Simulation summary

Na<sub>2</sub>Cu<sub>2</sub>F<sub>7</sub> (space group C2/c) | DFT-r2SCAN | heat of formation -2.26 eV per atom
Mn<sub>5</sub>PdGa<sub>3</sub> (space group P-1) | DFT-r2SCAN | calculated E<sub>g</sub> 0.00 eV
SrZnAs2 (space group Imm2) | DFT-r2SCAN | heat of formation -0.83 eV per atom
K<sub>3</sub>Au<sub>3</sub>Sb<sub>2</sub> (space group R-3m) | HSEsol | V/N 29.8 A^3/atom [experiment: volume = 29.83 Å³/atom (diffraction)]
NaLi<sub>2</sub>AlF<sub>6</sub> (space group R3) | r2SCAN+rVV10 | heat of formation -3.48 eV per atom
BaCdAs (space group Cmcm) | DFT-r2SCAN | V/N 33.2 A^3/atom
beta-gallium oxyhydroxide (space group Pmn2<sub>1</sub>) | DFT-r2SCAN | magnetic moment per atom 0.00 μ_B/atom
NaFe<sub>5</sub>O<sub>8</sub> (space group F-43m) | r2SCAN+U | maximum local moment m<sub>max</sub> 3.94 μB | magnetisation μ<sub>0M</sub> 1.12 T | energy gain of the FM state over the most stable alternative spin configuration -107 meV per magnetic atom
α-NaFeO2-type SrHfN<sub>2</sub> (space group R-3m), compare: structure | DFT (LDA) | DFT-LDA atomic volume 13.63 A^3/atom | LDA-calculated formation enthalpy ΔH<sub>f</sub> at 0 K -1.711 eV per atom
NbO2I (space group Ama2) | r2SCAN+rVV10 | heat of formation -2.23 eV per atom
CsAsS<sub>2</sub> (space group Cc) | DFT-r2SCAN | ρ 3.20 g/cm3 | formation energy ΔE<sub>cp</sub> relative to the most competing phases 19 meV atom⁻¹ | atomisation energy per atom 3.15 eV per atom
EuB<sub>2</sub>O<sub>3</sub>F<sub>2</sub> (space group P31m) | HSE06+D3 | calculated E<sub>g</sub> 4.93 eV
Mn<sub>2</sub>BiSb (space group P6<sub>3</sub>/mmc) | DFT-r2SCAN | maximum local moment m<sub>max</sub> 4.17 μB | absolute spin polarisation at the Fermi level 73 % | energy gain of the FM state over the most stable alternative spin configuration 76 meV per magnetic atom
CsCaAcTe<sub>3</sub> (space group Cmcm) | DFT-r2SCAN | magnetic moment per atom 0.00 μ_B/atom
RbCo<sub>2</sub>Sb<sub>2</sub> (space group I4/mmm) | r2SCAN+rVV10 | maximum local moment m<sub>max</sub> 1.56 μB | magnetisation μ<sub>0M</sub> 0.00 T | absolute spin polarisation at the Fermi level 0.0 % | energy gain of the FM state over the most stable alternative spin configuration -43.9 meV per magnetic atom
HfPS<sub>2</sub> (space group P-3m1) | r2SCAN+rVV10 | magnetic moment per atom 0.00 μ_B/atom